Calculated properties

With r2SCAN+U, we obtain for PbSb2O6-type MnSb$_2$O$_6$ a density of 5.96 g cm⁻³.

With r2SCAN, we obtain for barium nickel sulfide (Ba$_3$NiS$_5$) (P6$_3$/m, No. 176) a density of 4.60 g cm⁻³, a decomposition energy (negative if stable) of 90 meV per atom and a cohesive energy E$_c$ of 4.51 eV/atom.

With r2SCAN, we obtain for NaSiBO$_4$ (Pca2$_1$, No. 29) a cell volume per atom of 11 A^3/atom. Experiment gives NaSiBO4 (P63) a volume of 10.25 Å³/atom (diffraction).

With r2SCAN, we obtain for Mn$_3$Th$_2$C$_2$As$_2$ (I4/mmm, No. 139) a formation enthalpy of -0.6 eV/atom.

Calculations on LuMnAl intermetallic (P4/nmm, No. 129) with r2SCAN yield a maximum on-site magnetic moment of 3.71 Bohr magnetons, a magnetization of 0.00 T, a Fermi-level spin polarization magnitude of 0.0 % and an energy change from FM to the most stable non-FM ordering of -117.9 meV per magnetic atom.

Calculations on InSb (Pa-3) with PBEsol yield a density of 6.30 g cm⁻³ and a DOS at the Fermi level of 0.11 per eV per atom. As measured, InSb (F-43m) has a density of 5.77 g/cm³ (300 K).

With r2SCAN+rVV10, we obtain for KSc(C$_2$O$_4$)$_2$·2H$_2$O (P6$_2$22, No. 180) a cell volume per atom of 13 A^3/atom.

Calculations on magnesium ruthenium hydride (MgRuH$_8$) (I-4, No. 82) with r2SCAN+rVV10 yield a density of 2.79 g cm⁻³, a decomposition energy (negative if stable) of 125 meV per atom and a cohesive energy E$_c$ of 2.78 eV/atom.

With r2SCAN+rVV10, we obtain for Sr2YRuO6 (P21/c) a formation enthalpy of -2.8 eV/atom.

With HSE06, we obtain for PH$_2$F$_3$ (P1, No. 1) a calculated bandgap energy of 8.0 eV.

Calculations on zirconium hydride (Zr$_4$H) (Pm-3m, No. 221) with r2SCAN yield a density of 6.43 g cm⁻³, a decomposition energy (negative if stable) of 94 meV per atom, a cohesive energy E$_c$ of 5.12 eV/atom and a DOS at the Fermi level of 1.16 per eV per atom.

Calculations on (H2SO4)2(N3S4)(HSO4) (P1) with r2SCAN+D4 yield a net magnetic moment μ of 0.0 Bohr magnetons per atom.

Calculations on lithium strontium phosphide (LiSrP) (P-6m2, No. 187) with r2SCANh yield a net magnetic moment μ of 0.0 Bohr magnetons per atom.

Calculations on Lu$_7$Ni$_8$Zn$_{14}$ intermetallic (Fm-3m, No. 225) with r2SCAN yield a cell volume per atom of 16 A^3/atom.

With HSE06, we obtain for LiBF$_4$ (C222$_1$, No. 20) a calculated minimum direct band gap of 10.71 eV.

With r2SCAN, we obtain for Mn$_2$KAsTe (I4mm, No. 107) a maximum altermagnetic splitting ΔE$_{max}$ of 0.77 eV, a mean altermagnetic band splitting of 0.312 eV and a stabilization energy of the best altermagnetic state over the best non-altermagnetic state of 3.1 meV per magnetic atom.

Calculations on bismuth chromium oxide (BiCrO$_3$) (Pna2$_1$, No. 33) with r2SCAN+U yield a net magnetic moment μ of 0.0 Bohr magnetons per atom. Experimentally, BiCrO3 (C2/c) has a saturation moment per atom of 0.01 μB (in a saturating field, approximate weak net moment of antiferromagnet, below 120 K).

With r2SCAN+rVV10, we obtain for I5 Pd1 Rb2 (#123) a density of 4.57 g cm⁻³, a decomposition energy (negative if stable) of 24 meV per atom and a cohesive energy E$_c$ of 2.62 eV/atom.

Calculations on LaAsTe (P4/nmm, No. 129) with PBE yield a density of 6.60 g cm⁻³, a cohesive energy E$_c$ of 4.44 eV/atom and a DOS at the Fermi level of 0.35 per eV per atom.

With r2SCAN+U, we obtain for calcium iron oxide (Ca$_7$Fe$_2$O$_9$) (P-3m1, No. 164) a density of 3.85 g cm⁻³ and a decomposition energy (negative if stable) of 30 meV per atom.

Calculations on PbNb2S2 (P-3m1) with PBE yield a formation enthalpy of -0.6 eV/atom.

With r2SCAN, we obtain for sodium lanthanum sulfide (NaLaS$_2$) (P2$_1$/c, No. 14) a density of 3.95 g cm⁻³ and a cohesive energy E$_c$ of 4.76 eV/atom.

Calculations on hafnium zirconium oxide (HfZrO$_4$) (P-4m2, No. 115) with DD-r2SCANH with spin-orbit coupling yield a DD-r2SCANH minimum direct gap minus fundamental gap of 0.08 eV.

With a fit to the RPA's screening (on r2SCAN's bands), we obtain for potassium strontium bismuth fluoride (KSrBiF$_6$) (P3, No. 143) a screening parameter of 1.41 Å⁻¹.

Calculations on Rb2RaSiS4 (I-42m) with HSE06 yield a calculated bandgap energy of 3.8 eV.

With r2SCAN0, we obtain for magnesium hafnium fluoride (MgHfF$_6$) (P4/mmm, No. 123) a formation enthalpy of -4.0 eV/atom.

With r2SCAN, we obtain for CaLiBN$_2$ (P4/nmm, No. 129) a calculated bandgap energy of 2.6 eV.

Calculations on Ac2Au2ZnSn (Pmma) with r2SCAN yield a density of 10.42 g cm⁻³, a decomposition energy (negative if stable) of 31 meV per atom, a cohesive energy E$_c$ of 3.90 eV/atom and a DOS at the Fermi level of 0.49 per eV per atom.

Calculations on Ag$_3$SbS$_4$ (R3c, No. 161) with a learned potential, harmonic, on a structure that the potential relaxed and DFT didn't yield a lowest zone-center optical phonon frequency (MLIP, imaginary shown as negative) of 33 1/cm, a ML-potential frequency of the top Gamma-point phonon excluding the LO shift of 386 1/cm, a lowest phonon frequency at cell-doubling wavevectors from a machine-learning potential (negative if imaginary) of 25 1/cm, a wavenumber of the largest imaginary mode from a machine-learned force field (written as negative, 0 if absent) of 0 1/cm, a MLIP maximum phonon frequency of 398 1/cm and a mean phonon frequency ⟨ω⟩ (MLIP) of 170 1/cm.

Calculations on rubidium lithium niobium sulfide (Rb$_2$LiNbS$_4$) (Fddd, No. 70) with HSE06 yield a calculated bandgap energy of 3.3 eV.

With r2SCAN, we obtain for Pt$_3$Sn$_7$Bi$_2$ intermetallic (P3m1, No. 156) a cell volume per atom of 25 A^3/atom.

With PBE, we obtain for HoAu$_4$ intermetallic (P2$_1$/m, No. 11) a cell volume per atom of 20 A^3/atom. As measured, HoAu4 (I4/m) has a volume of 18.48 Å³/atom (diffraction).